Calculated properties

crystal; space group; case; method; remark; largest spin moment on one atom [μB]; observed
tetragonal neodymium vanadate; -; -; HSE06; -; 2.902; -
Cu2CrGaO4; C2/m; -; EV93; -; 2.797; -
GaNi2AgF8(100) surface; Cmmm; 10.0 Å film; WC; -; 1.682; -
NaUO3 (sodium uranate(V)); Pnma; -; Hartree-Fock; -; 0.894; ordered moment = 0.2 μB (for U, low-temperature neutron powder diffraction)
HgCdMg2Te4; Amm2; Bi on the Te site (next to 1 Cd, 1 Hg and 2 Mg), 1 in 16; HLE16; -; 0.405; -
H2MnAsO5; C2/c; -; vdW-DF2; not the ground state; 3.563; -
IrMnCl6; C2; -; LDA; -; 3.700; -
AgTbTe2; P-421m; -; r2SCAN; not the ground state; 5.786; -
IrK2O4; C2/m; neutral O-site vacancy (next to 1 Ir), 28-atom cell; r2SCAN; doubtful: differences from other cells or methods may come from unequal k-meshes, smearings or other settings; 0.659; -
tetragonal rutile vanadium dioxide(110) surface; -; 9.6 Å film; HSE12s; -; 1.467; -
SmOBr (samarium oxybromide); P4/nmm; -; HSE03; -; 4.884; -
Mo2FeKO8; P-3m1; -; vdW-DF2; -; 3.969; -
Mg3MnO4; I4/mmm; (100) surface, 6.4 Å film; HSE12; not the ground state; 4.397; -
ZnIn11As10Sb2; Fmm2; -; r2SCAN; doubtful; 0.057; -
ReTl2Cl6(111) surface; Fm-3m; 16.9 Å film; BLYP; not the ground state; 2.101; -
Si2N2O (disilicon dinitride oxide); Cmc21; Mo on the Si site, 1 in 24; PBEsol; doubtful: two programs disagree under PBEsol; 0.984; -
MnTiF6 (manganese hexafluorotitanate); R-3; -; GAM; -; 4.605; -
Cu3O2F2; P21/c; -; PBEsol; doubtful: the run may have ended in a false, metastable or unconverged electronic or spin state; 0.457; -
EuCsS2(11-20) surface; R-3m; 4.1 Å film; SCAN+rVV10; -; 6.274; -
CeAgGe; P63mc; (11-20) surface, 9.0 Å film; PBEsol; -; 0.860; -
Mn2NiCoCa6O12; R32; -; PBEsol+U; not the ground state; 2.562; -
FeCaO2Cl; C2/m; -; HSE06; not the ground state; 4.038; -
RbCrS2O8; P-3; -; PBEsol; -; 2.499; -
CrLiCs2Br6(10-10) surface; P-3m1; 12.9 Å film; HSE06; -; 2.964; -